With ωB97M-V//r²SCAN+rVV10, we obtain for WCl6 on amorphous HfO2 with 6.7 OH/nm² (molecular adsorbate, areal density 0.84 nm⁻²) (remark: not checked against measurements; one small patch, and a learned potential made the glass; at best metastable, as a reacted form is lower in r2SCAN+rVV10; a bond of the surface opens) a ΔE_ads (negative means binding) of -1.75 eV. Calculations on the O-site F dopant in amorphous InGaZnO (In/Ga/Zn = 2/1/3) (original O-site coordination: 1 Ga + 2 Zn at 1.78, 1.88 and 1.97 Å, respectively) with r2SCAN meta-GGA (remark: a learned potential made the glass; not checked against measurements; one site in one model; in a larger cell the conduction band may take its electrons) yield a (+/-) defect level below the bottom of the conduction band of -0.87 eV. With CCSD(T) with measured sublimation enthalpies, we obtain for the reaction Rh(acac)(cod)(g) + 63/2 O3(g) → Rh(s) + 11 CO2(g) + 2 CO(g) + 63/2 O2(g) + 19/2 H2O(g) (acac: acetylacetonate, cod: 1,5-cyclooctadiene) a 298 K reaction enthalpy of -115.38 eV. Calculations on the Ruddlesden-Popper form of Ca3Hf2O7 (unstressed polar Cmc2₁ phase, ideal Ruddlesden-Popper axes with a ≤ b) with DFT-LDA (remark: the same calculation in r2SCAN+rVV10 missed its lab check) yield a frequency of the a-polarised soft phonon of 172 cm^-1, a soft-mode frequency (E ∥ b) of 172 cm^-1, a frequency of the soft mode polarized along c of 182 cm^-1, a ratio of the soft-mode dielectric strength to the ionic permittivity along a of 0.12, a fraction of the b-axis ionic permittivity due to the soft mode of 0.12 and a fractional soft-mode contribution to ε_ion along c of 0.33. With r²SCAN+rVV10, we obtain for yttrium-doped ZrO2, monoclinic P21/c polymorph, 6.25% cation-site substitution, 1.56% of O sites vacant as compensation (epitaxial constraint: polar phase (001), biaxial strain -1%, orientation of lowest energy for this phase, 1 SQS, Zr30Y2O63) an effective CN of Y of 6.8, a mean bond distance of Y to its bonded neighbours of 2.257 Å, an effective CN of Zr of 6.6, a mean bond distance of Zr to its bonded neighbours of 2.128 Å, an effective CN of O of 3.4 and a mean bond distance of O to its bonded neighbours of 2.133 Å. With r²SCAN on HSE06 geometries, we obtain for C on Si's site next to interstitial H in zinc-blende SiGe [F-43m] (an ordered alloy, charge 0, spin 1/2, about C3v symmetry, nucleus: Ge with 1 H at 2.16 Å and 3 Si at 2.35 Å, with the most spin) a net unpaired spin inside the atomic Voronoi polyhedron of 0.413 electrons. Calculations on L12 Sn3La [No. 221] with GGA-PBEsol yield a lattice parameter along the a axis of 4.734 Å. As measured, it has a = 4.774 Å (quoted from Gambino et al.). Calculations on CH3Cl* dissociation to CH3* + Cl* at the (321) surface of molybdenum with r²SCAN+rVV10//rev-vdW-DF2 (remark: the same calculation in rev-vdW-DF2 missed its lab check) yield a forward activation barrier from the adsorbed reactant of 0.23 eV and a transition-state energy referenced to the vapor-phase reactant of -0.79 eV.